AlGeO3 in P-31m by r2SCAN meta-GGA -> atomic volume 11.7 Å3/atom
RhIn2 in P4/mmm by r2SCAN meta-GGA -> atomic volume 21.1 Å3/atom
AcS in Fm-3m by r2SCAN meta-GGA -> atomic volume 28.4 Å3/atom
Nb3VC4 in Cmmm by r2SCAN meta-GGA -> atomic volume 10.8 Å3/atom
Zr2CoCuGe2 in Pmc2_1 by r²SCAN+rVV10 -> atomic volume 15.8 Å3/atom
BaGaAlO4 in C2 by HSE06 hybrid DFT -> atomic volume 15.4 Å3/atom
Y2SiSe in I4_1/amd by r²SCAN+rVV10 -> atomic volume 24.4 Å3/atom
MgTa2O6 in Pm-3 by r²SCAN+rVV10 -> atomic volume 12.0 Å3/atom; vs expt.: MgTa2O6 (P42/mnm): volume = 11.38 Å³/atom (diffraction)
ditungsten nitride (W2N) in I4_1/amd by r²SCAN+rVV10 -> atomic volume 12.0 Å3/atom
ThTaC2 in R-3m by r2SCAN meta-GGA -> atomic volume 14.4 Å3/atom
Al7C3N3 in P6_3mc by DFT (PBEsol) -> atomic volume 11.1 Å3/atom; vs expt.: volume = 10.99 Å³/atom (diffraction)
sylvanite (AgAuTe4) by r2SCAN meta-GGA -> atomic volume 29.5 Å3/atom; vs expt.: volume = 27.81 Å³/atom (diffraction)
CoCd12As23 in P1 by r²SCAN+rVV10 -> atomic volume 24.7 Å3/atom
ordered Hf0.875Ti0.125O2 in P-1 by r2SCAN meta-GGA -> atomic volume 11.3 Å3/atom
PbPdO2 in Imma by r2SCAN meta-GGA -> atomic volume 15.2 Å3/atom; vs expt.: volume = 15.05 Å³/atom (diffraction)
CaMgS2 in R-3m by r2SCAN meta-GGA -> atomic volume 20.2 Å3/atom
Sc4Sb3Se in Cmmm by r²SCAN+rVV10 -> atomic volume 23.9 Å3/atom
BaSr2Sn3O9 in C2 by HSE06 hybrid DFT -> atomic volume 13.5 Å3/atom
Sr2ScSbO6 in P2_1/c by r²SCAN+rVV10 -> atomic volume 12.9 Å3/atom
Gd8Lu7VO24 in P-1 by r2SCAN meta-GGA -> atomic volume 13.5 Å3/atom
Nb4V3 in Fmmm, nonmagnetic calculation by r2SCAN meta-GGA -> atomic volume 16.0 Å3/atom
Y2NiAl4Si2 in I4/mmm by r2SCAN meta-GGA -> atomic volume 17.9 Å3/atom
SbAs3Te6 in Cm by r²SCAN+rVV10 -> atomic volume 30.4 Å3/atom
ordered Ga0.875Al0.125Sb in F-43m by r2SCAN meta-GGA -> atomic volume 28.9 Å3/atom
AuPSe in Pnma by r2SCAN meta-GGA -> atomic volume 22.2 Å3/atom
Mn2Co3Si in Cmmm by r2SCAN meta-GGA -> atomic volume 11.1 Å3/atom
CaLaAlO4 in I4mm by HSE06 hybrid DFT -> atomic volume 12.0 Å3/atom
MAB phase Mn2AlB2 in Cmmm by r2SCAN meta-GGA -> atomic volume 9.6 Å3/atom; vs expt.: volume = 9.35 Å³/atom (diffraction)
Co2AlSi2 in P-3m1 by r2SCAN meta-GGA -> atomic volume 12.0 Å3/atom
AlMoO4 in Cmmm by r2SCAN meta-GGA -> atomic volume 9.9 Å3/atom
ordered Ge0.5Si0.5O2 in Cmcm by HSE06 hybrid DFT -> atomic volume 10.1 Å3/atom
ZrGa2 in Cmmm by r²SCAN+rVV10 -> atomic volume 17.5 Å3/atom; vs expt.: volume = 17.69 Å³/atom (diffraction)